Simulation summary

With DFT (r2SCAN), we obtain for thiospinel CuTi2S4 (Fd-3m) an atomic volume of 18 Å3/atom. Experimentally, it has a volume of 17.89 Å³/atom (293 K, diffraction).
Calculations on NaTbMo2O8 (#82) with DFT (r2SCAN) yield an atomic volume of 13 Å3/atom.
With r²SCAN+rVV10, we obtain for CsCl-type rubidium iodide (#221) an atomic volume of 42 Å3/atom. When RbI (Fm-3m) is measured, the volume is 49.21 Å³/atom (diffraction).
With DFT (PBEsol), we obtain for RbLi2AcF6 (P4/mmm) an atomic volume of 12 Å3/atom.
Calculations on Sr2As (#166) with r²SCAN+rVV10 yield an atomic volume of 44 Å3/atom.
With DFT (r2SCAN), we obtain for Cs3GaS3 (#12) an atomic volume of 36 Å3/atom.
With DFT (PBEsol), we obtain for NaCo(CO3)2 (R-3) an atomic volume of 10 Å3/atom.
With DFT (r2SCAN), we obtain for Sn4P3S (#221) an atomic volume of 22 Å3/atom.
With r²SCAN+rVV10, we obtain for ZnBr3Cl (#51) an atomic volume of 29 Å3/atom.
With DFT (r2SCAN), we obtain for YAu9 (#83) (nonmagnetic calculation) an atomic volume of 18 Å3/atom.
Calculations on Rh2Te3 (P-31m) with DFT (r2SCAN) yield an atomic volume of 23 Å3/atom.
With DFT (r2SCAN), we obtain for SnPO3F (P1) an atomic volume of 17 Å3/atom. Experimentally, SnPO3F (P21/c) has a volume of 14.88 Å³/atom (diffraction).
With DFT (r2SCAN), we obtain for ZrBeZn (P63/mmc) an atomic volume of 15 Å3/atom.
With r²SCAN+rVV10, we obtain for RuSb2Te (#14) an atomic volume of 25 Å3/atom.
With r²SCAN+rVV10, we obtain for C4H3ON (P-1) an atomic volume of 9 Å3/atom.
With r²SCAN+rVV10, we obtain for Au3TaTe4 (#10) an atomic volume of 27 Å3/atom.